Calculations on CaPbHf₂O₆ (space group P4/mmm) with PBEsol yield a cell length a of 4.082 Å, a length of lattice vector c of 8.172 Å, a calculated density of 8.540 g/cc, an average nearest-neighbour interatomic distance of 2.201 Å and a minimum Pb–neighbor distance d_min of 2.886 Å.

Calculations on beta-MoSi2 (space group P6222) (+2% biaxial strain in the (0001) plane) with r2SCAN yield an energy relative to the unstrained structure of 13.47 meV/atom and a half-trace of the in-plane stress tensor (compression negative) of 7.890 GPa.

Calculations on ordered Mg₀.₂Zn₀.₈O (space group Imm2) with GLLB-SC yield a calculated E_gap of 2.86 eV. In experiments on Mg0.2Zn0.8O (wurtzite, P63mc), the band gap is 3.58 eV (film, 300 K, UV-Vis transmittance and reflectance).

Calculations on CoCuAl₂ (space group P4/mmm) (+1.5% uniaxial strain along [100]) with LDA yield a net magnetization of 0.06 Bohr magnetons per atom.

Calculations on calcite-type InBO₃ (-3% biaxial strain in the (10-10) plane) with PBEsol yield a mean atomic volume of 10.2 Å3/atom. Experimentally, unstrained InBO3 (R-3c) has a volume of 10.36 Å³/atom (296 K, diffraction).

Calculations on LiBiO₃ (space group R-3) with HSE06@PBE yield a calculated E_gap of 2.47 eV. Measurements on LiBiO3 (Pccn) find an optical gap of 1.8 eV (diffuse reflectance).

Calculations on MgY2S4 (space group P-6m2) with PET-OMat-S (machine-learned potential) yield a ΔH_f of -1.68 eV/atom.

With SevenNet-0 (machine-learned potential), we obtain for Bi₄SbO₄I (space group C2/m) a lowest Γ-point phonon frequency excluding acoustic modes (imaginary reported as negative) of -37.80 cm⁻¹.

With HSE06@PBE, we obtain for w-AlN (+1.12% shear strain between [1-100] and [0001]) a calculated direct band gap of 5.531 eV. Experiment gives unstrained AlN (hexagonal, P63mc) a band gap of 6.3 eV.

Calculations on ordered Mg₀.₂₅Zn₀.₇₅O (space group Pmm2) (-3% biaxial strain in the (001) plane) with HSE06@PBE yield a calculated E_gap of 2.99 eV. In experiments on Mg0.25Zn0.75O (alloy, P63mc), the band gap is 3.83 eV (film, optical absorption).

Calculations on wurtzite-derived MgGeN₂ (+1.5% uniaxial strain along [001], other dimensions held) with HSE06@PBE yield a calculated E_gap of 4.02 eV. In experiments on MgGeN2 (Pna21), the band gap is 4.28 eV (film, optical transmittance).

Calculations on Ti₂Ga (space group P6₃/mmc) (at 7.5 GPa) with r2SCAN yield a lowest Γ-point phonon frequency excluding acoustic modes (imaginary reported as negative) of 115.4 cm⁻¹.

With LDA, we obtain for PtPd2CoSi4 (space group Pm) a ΔH_f of -0.66 eV/atom.

Calculations on Rh3Si2 (space group P-3m1) (-2% biaxial strain in the (0001) plane) with MACE-MPA-0 (machine-learned potential) yield an energy relative to the unstrained structure of 9.810 meV/atom and a half-trace of the in-plane stress tensor (compression negative) of -5.507 GPa.

Calculations on HfZrTa₂O₈ (space group C222) with CHGNet 0.3.0 (machine-learned potential) yield a B_0 of 124 GPa.

With r2SCAN, we obtain for Mg₂PtPd (space group Fm-3m) (-0.5% uniaxial strain along [111]) a N(E) within ~0.2 eV of E_F of 0.347 states/eV per atom, a Fermi-surface average of v_F of 8.154 10⁵ m/s, an energy relative to the unstrained structure of 0.236 meV/atom and a uniaxial normal stress (compression negative) of -0.954 GPa.